compound	space group	system	method	remark	result	lab value
VTi2SSe5	P3m1, No. 156	at the lattice parameters of Hf2VSSe5	MS2	-	net magnetic moment 0.12 μB per atom	-
cobalt phosphosulfide	P21/c, No. 14	-	LAK	-	calculated smallest direct gap 1.318 eV	-
Gd2Ba3Se6	I4/mmm, No. 139	-	DFT-HSE06	-	largest spin moment on one atom 6.873 μB	-
Co2NiCuO4	P2/m, No. 10	-	SevenNet-l3i5 (machine-learned potential)	-	shear modulus (Hill average) 40.78 GPa; Young's modulus (Hill average) 107.0 GPa; Poisson's ratio (Hill average) 0.311; longitudinal speed of sound in a polycrystal 5.127 km/s; transverse speed of sound in a polycrystal 2.683 km/s; elastic Debye temperature 400.1 K	-
bcc vanadium	-	-	DFT-r2SCAN	-	volume 13.3 Å³ per atom	volume = 13.83 Å³/atom (298 K, diffraction)
TaMnSe5	P21/m	spins alternating (010) planes	BEEF-vdW	-	volume 23.7 Å³ per atom	-
PbSnSi4CGe5	R3, No. 146	(0001) in-plane biaxial strain of +2.4%	LAK	-	density of states within about 0.4 eV of the Fermi level 0.079 states/eV per atom	-
niobium disulfide	Fmm2, No. 42	-	DFT-PBEsol	-	calculated band gap 0.00 eV	NbS2 (phase not stated): band gap = 0 eV (a metal, no gap)
Cu2Ni7	P-62m, No. 189	-	DFT-r2SCAN	doubtful; without LO-TO splitting	highest zone-center phonon frequency 290 cm⁻¹	-
GaFe5	C2/m, No. 12	spin-polarized, FM	MS0	-	density of states within about 0.2 eV of the Fermi level 0.484 states/eV per atom; spin polarisation near the Fermi level 19.38 %; largest spin moment on one atom 2.404 μB	-
K2CoF6	Fm-3m	-	DFT-r2SCAN	-	net magnetic moment 0.56 μB per atom	-
V3S2Te4	P3m1	spins ferromagnetic	rev-vdW-DF2	-	density of states within about 0.4 eV of the Fermi level 0.804 states/eV per atom; spin polarisation near the Fermi level -8.72 %; largest spin moment on one atom 0.704 μB	-